| compound | space group | case | method | remark | computed band-gap energy [eV] | measured |
|---|---|---|---|---|---|---|
| PdPt4Ag4 | I4/mmm | - | LDA | - | 0.00 | - |
| Hf2TiSe3S3 | P1 | at 4.5 GPa | HSE06+D3(BJ) | - | 0.22 | - |
| germanium diarsenide (GeAs2) | Pa-3 | - | MGGAC | - | 0.00 | GeAs2 (Pbam): band gap 1.06 eV |
| HgCd3Te4 | Amm2 | - | DD-RSH-CAM | - | 1.14 | Cd0.75Hg0.25Te (alloy, F-43m): optical gap 1.15 eV (film, electrodeposited as x = 0.72, annealed at 300 C with Hg loss, optical absorption) |
| SnGe9 | I-4m2 | - | HISS | doubtful | 0.80 | Ge0.9Sn0.1 (alloy, Fd-3m): smallest direct gap 0.53 eV (film, 59 nm, 82 K, photovoltage spectroscopy) |
| BeO2 | Pa-3 | - | r²SCAN | - | 4.88 | - |
| Mg2HfZrN4 | P2/m | - | GLLB-SC | - | 2.64 | - |
| TiPtS2Se2 | P-3m1 | at 4.5 GPa | HSE06+D3(BJ) | - | 0.00 | - |
| Ga2S2Te | Cc | +1.5% uniaxial strain along [100] | HSE06 | - | 2.68 | - |
| Pb4At5I3 | Cm | - | HSE06 | - | 2.38 | - |
| BaCa2O3 | Immm | - | mBJ | - | 4.21 | - |
| RhIn6 | P4/mmm | on the lattice of NiIn6 | BEEF-vdW | - | 0.00 | - |
| SrCaCdAsSb | Cmc21 | - | HSE06 | - | 1.19 | - |
| K2FeGeTe4 | I-42m | - | HSE06 | doubtful: the cell isn't fully relaxed | 0.92 | - |
| CaTlSbBr3Cl3 | P1 | - | HSE06 | - | 3.57 | - |
| MgPtPdSi | F-43m | - | HSE06 | - | 0.00 | - |
| MgGeSe2 | R-3m | - | HSE06 | - | 1.21 | - |
| Cu3In4 | R-3m | - | HSE06 | - | 0.00 | - |
| Sr2AlO3H | I4mm | +3% biaxial strain in the (110) plane, other dimensions held | HISS+SOC | - | 5.93 | - |
| WPdPt | Cmcm | +1.2% biaxial strain in the (100) plane | HSEsol | - | 0.00 | - |
| NaLiBe2Sb2 | P-3m1 | +3.6% uniaxial strain along [11-20] | WC | - | 0.57 | - |
| BaAg2S2 | I41/amd | - | HSE06 | - | 3.18 | - |
| Rb2CdF4 | I4/mmm | -0.8% biaxial strain in the (001) plane | HSE06 | - | 5.84 | - |
| HfZr5Rh4Cu2 | I4mm | +4.5% biaxial strain in the (110) plane, other dimensions held | HSE06 | - | 0.00 | - |